layered hexagonal AlN [P63/mmc], -2.4% uniaxial strain along [0001] by DFT (PBE) => strain energy 4.270 meV per atom, uniaxial stress (tension positive) -5.730 GPa
rhombohedral MoTiN2 [R-3m], under 12 GPa by DFT (PBE) => volume per atom 9.5 A^3/atom
zirconium disulfide, nanosheet, uniaxial strain εxx = +1.5%, x ∥ shortest lattice vector by HSE06 hybrid DFT => CBM depth below vacuum 5.08 eV
CrH2 [Fm-3m] by DFT (PBE) (remark: not the ground state) => volume per atom 5.8 A^3/atom
rock salt silver(I) fluoride [Fm-3m] by DFT (PBEsol) => volume per atom 14.6 A^3/atom; vs experiment: volume 14.89 Å³/atom (diffraction)
TlScS2 [P63/mmc], +2% biaxial strain in the (0001) plane, other dimensions held by GW (G₀W₀@PBEsol) => computed band gap 1.50 eV; vs experiment: unstrained TlScS2 (P63/mmc): band gap 1.51 eV (optical)
monoclinic ordered Sc0.6Al0.4N [C2/m] by DFT (PBEsol) => computed band gap 0.37 eV
Y3LuO6 [R3], +2.4% biaxial strain in the (0001) plane by DFT (PBE) => lattice parameter a 5.902 Å, length of lattice vector c 14.78 Å, crystallographic density Dx 6.007 g/cm³, average nearest-neighbor distance ⟨dNN⟩ 2.259 Å, shortest Y–X distance (X in the first shell) 2.265 Å, maximum first-shell bond length around yttrium 2.375 Å
VBr2 [P-3m1], on the lattice of VI2 by r2SCANh => largest on-site spin moment 2.706 μB
tetragonal Al8Mn4Zr [I4/mmm] by DFT (PBE) => ΔHf -0.35 eV/atom
rhombohedral HfFe2SrO6 [R3], +2% biaxial strain parallel to (0001) by optB88-vdW (remark: doubtful) => hole eff. mass (directional harmonic avg.) 3.086 m_0
CuInTe2 [I-42d], +2.25% biaxial strain in the (110) plane by DFT (PBE) => lattice parameter a 6.318 Å, length of lattice vector c 12.92 Å, crystallographic density Dx 5.587 g/cm³, average nearest-neighbor distance ⟨dNN⟩ 2.690 Å, shortest Te–X distance (X in the first shell) 2.628 Å, maximum first-shell bond length around tellurium 2.901 Å; vs experiment: unstrained CuInTe2 (chalcopyrite, I-42d): density 6.1 g/cm³; unstrained CuInTe2 (tetragonal, I-42d): a = 6.179, c = 12.36 Å
rhombohedral HgCdSeTe [R3m], +3% (0001) biaxial strain, out-of-plane dimension fixed by Stillinger-Weber (force field) => strain energy 18.10 meV per atom, ⟨σ∥⟩ (tension positive) 2.993 GPa
thiospinel nickel cobalt sulfide, -2.4% biaxial strain parallel to (110) by DFT (PBEsol) => crystallographic density Dx 5.350 g/cm³, average nearest-neighbor distance ⟨dNN⟩ 2.138 Å, shortest S–X distance (X in the first shell) 2.115 Å, maximum first-shell bond length around sulfur 2.218 Å, strain component in the direction normal to (110) 2.161 %
sodium sulphate-V by DFT (PBEsol) => lattice parameter a 5.871 Å, b-axis lattice constant 9.789 Å, length of lattice vector c 12.31 Å, crystallographic density Dx 2.666 g/cm³, average nearest-neighbor distance ⟨dNN⟩ 1.730 Å; vs experiment: a = 5.868, b = 9.829, c = 12.302 Å (diffraction, on the paper's own axes), density 2.7 g/cm³ (thenardite, specific gravity)
PbSiGe2 [P-4m2] by PET-OMat-S (machine-learned potential) => compression modulus 48 GPa
hexagonal NiRu3 [P-6m2], +1% biaxial strain parallel to (0001) by PET-OMat-S (machine-learned potential) => lowest q = 0 optical phonon frequency ν_opt (minus sign if imaginary) 130.2 cm^-1
monoclinic Sn2Cu3Ni3 [Pm], under uniaxial strain of +1.5% in the [001] direction, other dimensions fixed by RPBE => N(E) within ~0.2 eV of EF 0.522 states/eV per atom
orthorhombic ordered KCl0.75Br0.25 [Pmmm], -1.2% biaxial strain parallel to (010) by HSE06@PBE => computed lowest direct band-gap energy E_dir 6.026 eV
cubic FeAg3 [Fm-3m] by EAM (force field) => lowest q = 0 optical phonon frequency ν_opt (minus sign if imaginary) 131.4 cm^-1
indium monosulfide, nanosheet, -1.6% in-plane uniaxial strain perpendicular to the shortest lattice vector by r2SCAN+D4 => VBM depth below vacuum 6.66 eV
CoNi2Cu2 [R3m], at 15 GPa by r2SCAN meta-GGA => magnetic moment per atom 0.56 Bohr magnetons per atom
AlB5N3P3 [Amm2] by GFN1-xTB (tight binding) => volume per atom 12.5 A^3/atom
2H-CuGaO2 [P63/mmc] by DFT-LDA (remark: doubtful) => compression modulus 185 GPa; vs experiment: CuGaO2 (delafossite, R-3m): bulk modulus 202 GPa (powder)
orthorhombic ZnB2CSi [Pmn2_1] by DFT-LDA => N(E) within ~0.2 eV of EF 0.115 states/eV per atom
rhombohedral Ga2In3PSb4 [R3m] by DFT (PBE) => volume per atom 31.8 A^3/atom
tetragonal Co4Ir [I4/mmm] by MACE-MPA-0 (machine-learned potential) => arithmetic mean of the Voigt and Reuss shear moduli 118.1 GPa, Hill Young's modulus EH 301.3 GPa, elastic tensor component C11 405.5 GPa, elastic tensor component C12 96.42 GPa, elastic tensor component C13 179.0 GPa, elastic tensor component C33 299.6 GPa
Mn2FeNi9 [P4/mmm] by MEAM (force field) => elastic tensor component C44 98.14 GPa
trigonal Hg2Mg2S3Se [P3m1] by HSE06@PBE => computed lowest direct band-gap energy E_dir 0.979 eV
rhombohedral titanium(III) oxide [R-3c] by DFT-LDA (remark: doubtful) => N(E) within ~0.2 eV of EF 0.400 states/eV per atom
monoclinic Zn4CdMgO6 [Cm] by PBE+D3(BJ) (remark: doubtful: it includes the strain energy of another functional's geometry) => ΔHf -1.52 eV/atom
orthorhombic Co2Sr3O5 [Immm] by PBE+U => lattice parameter a 3.557 Å, b-axis lattice constant 3.836 Å, length of lattice vector c 21.44 Å